Compound & Symmetry & System & Theory & Remark & Result & expt. \\
\hline
NaLiCoSnO4 & P2/m & - & DFT-r2SCAN & - & magnetic moment 0.38 μB per atom & - \\
CdSnPAs & R3m & - & DFT-PBEsol & metallic, and in good metals electrons carry most of the heat; the lattice part leaves out scattering by electrons, so may be too high & lowest optical phonon frequency at Γ (imaginary shown as negative) 46.48 cm^-1; lattice thermal conductivity at 300 K, averaged over x, y and z 10.38 W/(m K); lattice thermal conductivity perpendicular to the c axis at 300 K 12.00 W/(m K); c-axis lattice thermal conductivity at 300 K 7.132 W/(m K); average lattice thermal conductivity of the isotopically pure crystal at 300 K 10.67 W/(m K) & - \\
Y₃AsTe₂ & P3̄m1 & - & DFT-PBEsol & - & calculated E_gap 0.00 eV & - \\
rock salt lead(II) sulfide & - & - & rev-vdW-DF2 & - & calculated E_gap 0.53 eV & band gap = 0.41 eV (cubic, 298 K) \\
CuAgIn & Cc & - & PET-OMat-S (machine-learned potential) & - & modulus of rigidity (Hill average) 18.22 GPa; polycrystalline Young's modulus (Hill) 50.65 GPa; maximum zone-centre phonon frequency ω_max of the modelled cell 211.5 cm^-1; Poisson's ratio (Hill) 0.390; longitudinal wave velocity of the polycrystalline aggregate 3.370 km/s; isotropic aggregate VS 1.433 km/s & - \\
In4P3Bi & P-43m & - & DFT-r2SCAN & - & ρ 5.523 g/cc; mean nearest-neighbor separation 2.626 Å; lattice parameter a 6.117 Å; average of the 4 shortest interatomic distances from the P site 2.601 Å & - \\
vanadyl molybdate & P4/n & - & LDA+SOC & - & density of states within about 0.4 eV of the Fermi energy 0.232 states/eV per atom; largest local spin magnetic moment μ_spin 0.619 μB; magnitude of the largest atomic orbital magnetic moment 0.028 μB & ordered moment = 0.41 μB (for V, 2 K, neutron powder diffraction) \\
ScMnAsO & P4/nmm & +1% biaxial strain parallel to (001) & optB88-vdW & - & density of states within about 0.2 eV of the Fermi energy 0.388 states/eV per atom; spin polarisation near the Fermi level -43.50 %; largest local spin magnetic moment μ_spin 1.762 μB; strain energy Es 2.026 meV/atom; mean in-plane stress σ∥ (positive = tensile) 1.952 GPa & - \\
PtSeTe & P3̄m1 & under uniaxial strain of -1.5% in the [11̄00] direction & HSE06+D3(BJ) & - & density of states within about 0.2 eV of the Fermi energy 0.280 states/eV per atom; strain energy Es 2.216 meV/atom; uniaxial stress σ (positive in tension) -2.229 GPa & - \\
InAlN₂ & I4̄2d & - & DFT-PBEsol & - & volume per atom 12.7 Å3/atom & - \\
Cd₂MnI₅Cl & Cm & under uniaxial strain of +1.5% in the [100] direction & rVV10 & without LO-TO splitting & highest optical phonon frequency at Γ 187 cm^-1 & - \\
kesterite-type copper zinc germanium sulfide & - & +3% biaxial strain parallel to (110) & PBE0-1/3 & - & calculated lowest direct bandgap 3.178 eV & unstrained Cu2ZnGeS4 (I-4): band gap = 2.25 eV (single crystal, spectroscopic ellipsometry at room temperature) \\